Calculated properties

palladium diarsenide [No. 58]
functional: r2SCAN+rVV10
crystallographic density D_x: 7.62 g/cm³
energy relative to competing phases: 29 meV atom⁻¹
crystal binding energy relative to isolated atoms: 3.85 eV atom⁻¹
density of states at the Fermi energy: 0.25 per eV per atom
experimental value: PdAs2 (pyrite, Pa-3): density 7.94 g/cm³ (298 K)

Ge2Si3 [No. 92]
functional: r2SCAN+rVV10
bulk modulus K: 86 GPa

MgIn2(P2S6)2 [No. 3]
functional: r2SCAN+rVV10
energy relative to competing phases: 14 meV atom⁻¹
crystal binding energy relative to isolated atoms: 3.66 eV atom⁻¹

La4FeGa3O12 [R-3c]
functional: r2SCAN+U
crystallographic density D_x: 7.07 g/cm³
energy relative to competing phases: 8 meV atom⁻¹

CsBe2ScAl6V2O18 [R-3m]
functional: r²SCAN
elastic shear modulus: 44 GPa
elastic modulus: 106 GPa

Cu3SbSe4 [No. 121]
functional: r2SCAN+rVV10
volume: 22.3 Å³/atom
experimental value: volume 22.59 Å³/atom (diffraction)

CsRb(SH)(SeH) [No. 11]
functional: r2SCAN+rVV10
crystallographic density D_x: 3.15 g/cm³
energy relative to competing phases: 33 meV atom⁻¹
crystal binding energy relative to isolated atoms: 2.89 eV atom⁻¹

BaSr16Zn7W8O48 [No. 2]
functional: r²SCAN
heat of formation: -2.71 eV atom⁻¹

W4BeB4 [No. 63]
functional: r²SCAN
heat of formation: -0.32 eV atom⁻¹

Cu7Se4 [No. 62]
functional: r²SCAN
elastic shear modulus: 19 GPa
elastic modulus: 52 GPa

Nb2MoGe2 [No. 127], (111) face
functional: r²SCAN
surface energy per unit area: 1.69 J m⁻²

Y5W4Mo2O26 [No. 2]
functional: r2SCAN+U
remark: the magnetic order is undecided
net magnetization: 0.03 Bohr magnetons per atom

Na2Mg4GaAlTe8 [No. 1]
functional: r2SCAN+rVV10
volume: 33.7 Å³/atom

Ti4Co4SnSb3 [No. 215]
functional: r²SCAN
volume: 16.8 Å³/atom

LiLa2FeO6 [I-42m]
functional: r2SCAN+U
crystallographic density D_x: 5.03 g/cm³
energy relative to competing phases: 246 meV atom⁻¹

Ti3Ru5B2 [No. 127], neutral Ti vacancy
functional: r²SCAN
vacancy-induced Δμ_tot: 0.00 μ_B

Cs4Co2Mo2N7 [No. 2]
functional: r²SCAN
net magnetization: 0.00 Bohr magnetons per atom

Cu7ScAl6O14 [No. 148], N replacing O
functional: the study of a defect (r2SCAN, against HSE06's band edges, with one trapped carrier's self-interaction removed)
energy of formation of the defect with the Fermi energy at the gap centre, in the growth limit that favours it: 3.31 eV

Mg2Sn5Te8 [No. 164]
functional: r²SCAN
heat of formation: -0.43 eV atom⁻¹

Na3CuNb2Sb2O12 [No. 2]
functional: HSE
theoretical smallest direct band-gap energy E_g,dir: 1.83 eV

PtGeSe [No. 29]
functional: r2SCAN+rVV10
theoretical E_gap: 0.65 eV

Li2CaGeO4 [I-42m], (101) surface
functional: r²SCAN
surface energy per unit area: 1.12 J m⁻²

Lu17HfZr7Al15C32 [Cm]
functional: r²SCAN
net magnetization: 0.00 Bohr magnetons per atom

Zn15RhTe16 [No. 121]
functional: r2SCAN+rVV10
highest magnetic moment on any atom: 0.50 μ_B
magnetisation μ_0M: 0.01 T